Calculated properties

PET-OMat-S (machine-learned potential) gives Cd2SnSe2Te in P3m1 (remark: doubtful: it includes the strain energy of another functional's geometry) a ΔH_f of -0.39 eV atom⁻¹.
HSE06 predicts that HfSi3C4 in P3m1 has a computed minimum direct energy gap of 1.577 eV.
MACE-MPA-0 (machine-learned potential) predicts that Nb3TaN4 in P3m1 has a ΔH_f of -0.79 eV atom⁻¹.
WC gives RuHfBa2O6 in P4/mmm (remark: not the ground state) a density of electronic states g(E) within roughly 0.2 eV on either side of the Fermi level of 0.402 states/eV per atom, a DOS spin polarization near E_F of 8.43 % and a highest spin moment of any atom of 0.786 μ_B.
PBEsol gives a freestanding sheet of MoWO6 (+1.6% biaxial strain in its plane) a mean in-plane 2D stress (positive = tensile) of 4.787 N/m.
PBEsol gives Mo3W4N7 in P-6m2 (P-6m2 order with 21% unlike pairs) a V/N of 10.0 Å^3/atom.
MACE-MPA-0 (machine-learned potential) gives Cd2ZnSSe2 in I-4m2 (remark: without LO-TO splitting) a highest optical phonon frequency at Γ of 253 cm^-1.
r2SCAN predicts that TiZrSn2O6 in R3m has a V/N of 13.6 Å^3/atom.
PET-OMat-S (machine-learned potential) predicts that monoclinic WNiO4 has a V/N of 11.2 Å^3/atom. When it is measured, the volume is 10.65 Å³/atom (diffraction).
GLLB-SC gives Mg3CdS3Se in P3m1 an average electron effective mass of 0.28 m_0.
PET-OMat-S (machine-learned potential) predicts that InLa3 in P6_3/mmc (-3.6% biaxial strain in the (10-10) plane) has a V/N of 31.9 Å^3/atom. Measurements on unstrained InLa3 (Pm-3m) find a volume of 32.88 Å³/atom (diffraction).
PET-OMAD-S (machine-learned potential) gives WMoGeSi3 in Amm2 (-0.75% uniaxial strain along [001]) a V/N of 13.6 Å^3/atom.
PET-OMat-S (machine-learned potential) predicts that RuO2 in P4_2/mnm has a Voigt–Reuss–Hill shear modulus of 108.2 GPa, a Young's modulus E in the Hill approximation of 284.9 GPa, a c11 of 304.7 GPa, a c12 of 226.6 GPa, a c13 of 189.2 GPa and a c33 of 553.3 GPa.
SevenNet-l3i5 (machine-learned potential) predicts that BaMnSb2 in I4/mmm (+1.5% uniaxial strain along [110]) has an energy difference ΔE with respect to the unstrained lattice of 0.931 meV atom⁻¹ and a stress along the uniaxial loading direction (positive for tension) of 0.641 GPa.
r2SCAN predicts that NbTaP2 in P-6m2 (at 4 GPa) has a V/N of 15.6 Å^3/atom.
PBEsol gives BiScYLaO6 in Pm a hole conductivity effective mass (directional harmonic mean) of 2.274 m_0.
rigid-ion Morse (force field) gives Sn2ZnMgO6 in Pm (+0.5% uniaxial strain along [010]) an energy difference ΔE with respect to the unstrained lattice of 0.086 meV atom⁻¹ and a stress along the uniaxial loading direction (positive for tension) of 0.519 GPa.
PBE predicts that Cd3ZnTe4 in P3m1 has an incompressibility of 37 GPa.
r2SCAN predicts that Cd4S3Se in P3m1 has a ΔH_f of -0.81 eV atom⁻¹.
LDA predicts that PtZrSi in F-43m (-1.5% biaxial strain in the (001) plane, other dimensions held) has an energy difference ΔE with respect to the unstrained lattice of 10.65 meV atom⁻¹ and an avg. in-plane stress (+ = tension) of -6.261 GPa.
LDA gives SnSi7 in R3 a minimum optical phonon frequency ω_min at the Γ point (imaginary modes negative) of 85.62 cm^-1.
LDA gives MoTi3Si4 in Pmmm a ΔH_f of -0.52 eV atom⁻¹.
LDA predicts that Ga2Y5N7 in R3m (on the lattice of In5Ga2N7) (remark: doubtful) has a hole conductivity effective mass (directional harmonic mean) of 5.826 m_0.
PBE gives ZnCdO2 in P3m1 (-1.2% biaxial strain in the (0001) plane) (remark: without LO-TO splitting) a highest optical phonon frequency at Γ of 530 cm^-1.